[DFT-r2SCAN] YPd2In2 (P21/m): volume per atom = 21.3 Å^3/atom
[DFT-r2SCAN] La3Ni2Ga3 (Cmcm): shear elastic modulus = 17 GPa, Young's modulus (Y) = 46 GPa
[r²SCAN+rVV10] YAuTe2 (Cm): shear elastic modulus = 19 GPa, Young's modulus (Y) = 49 GPa
[HSEsol] MgZn3Se4 (I-42m): E_f = -0.99 eV/atom
[r²SCAN+U] Fe9Ti7O24(001) (P1), on: cation (remark: with the H2O split): H2O adsorption energy at a metal or metalloid cation site = -1.38 eV, adsorption energy difference (CO minus H2O) at a metal or metalloid cation site = 0.80 eV
[r²SCAN0] Ba7Sr8Pd(O2)16 (P1): volume per atom = 15.3 Å^3/atom
[HSE06+D3] Bi3SbO7 (P-1): theoretical lowest direct bandgap = 3.63 eV, theoretical E_g (with SOC) = 3.32 eV, crystallographic density D_x = 9.00 g/cm³, decomposition energy ΔE_d (compound minus competing phases) = -9 meV atom⁻¹ [expt.: band gap 2.71 eV (powder, UV-vis diffuse reflectance)]
[DFT-r2SCAN] Ti2GeSi3(111) (C2221): surface formation energy = 1.67 J m⁻²
[DFT-r2SCAN] Ti5TaC3 (P-3m1) (remark: the magnetic order is undecided): maximum local magnetic moment = 0.06 Bohr magnetons, magnetization = 0.04 T, abs((N_↑ − N_↓)/(N_↑ + N_↓)) at E_F = 29 %, energy by which FM order is favored over the best competing order = 2 meV per magnetic atom
[DFT-r2SCAN] La4Cu3Sb8 (I-42m): shear elastic modulus = 33 GPa, Young's modulus (Y) = 85 GPa
[DFT-r2SCAN] CaCd3O4(201) (Cmmm): surface formation energy = 0.76 J m⁻²
[r²SCAN+U] MgV3O9 (C2/c): maximum local magnetic moment = 0.33 Bohr magnetons, magnetization = 0.06 T, energy by which FM order is favored over the best competing order = 2 meV per magnetic atom
[r²SCAN+rVV10] K3TeF7 (Cm): volume per atom = 18.2 Å^3/atom
[r²SCAN+rVV10] Ba2CuO2I (P21/m): E_f = -2.16 eV/atom
[DFT-r2SCAN] BaGa2SiSe6 (P1), neutral Se vacancy, Se-rich: formation enthalpy = 1.92 eV
[DFT-r2SCAN] Ca6Pd5 (C2/m): K_0 = 41 GPa
[G0W0@r²SCAN, with the vacuum from r²SCAN] Zr3SnO8(1-10) (P1) (remark: from the mean of two faces 0.5 eV apart; about 1.2 eV more on a face of like energy): E_vac − E_VBM (G0W0, lowest-energy surface) = 7.48 eV, one-shot GW electron affinity at the most stable facet = 1.98 eV
[the study of a defect (r²SCAN, against HSE06's band edges)] AgAsS (Pnma), interstitial Ni: E_f(defect) at E_F = (E_V + E_C)/2 for the most favorable chemical potentials = 1.46 eV, interstitial E_f at E_F = E_g/2 (elemental chemical potential) = 0.62 eV
[DFT-r2SCAN] CaMg6Ga2 (P4/mmm): shear elastic modulus = 26 GPa, Young's modulus (Y) = 65 GPa
[DFT-r2SCAN] Zr2AlN MAX phase(20-21): surface formation energy = 1.73 J m⁻²
[PET-MAD, by classical dynamics at 300 K] CaNbO3 (Pnma), temperature: 1600: linear CTE at room temperature (MD, universal potential) = 9.8 ppm/K
[DFT-r2SCAN] Ca3NiSn3 (C2/m): K_0 = 51 GPa
[r²SCAN+rVV10] Rh3Cu2Sb (P-62m): crystallographic density D_x = 11.09 g/cm³, decomposition energy ΔE_d (compound minus competing phases) = 108 meV atom⁻¹, cohesive energy of the solid = 4.87 eV/atom, total density of states (TDOS) at E_F = 0.54 per eV per atom
[r²SCAN+D4] Sb3AsTe3 (R-3m): volume per atom = 30.8 Å^3/atom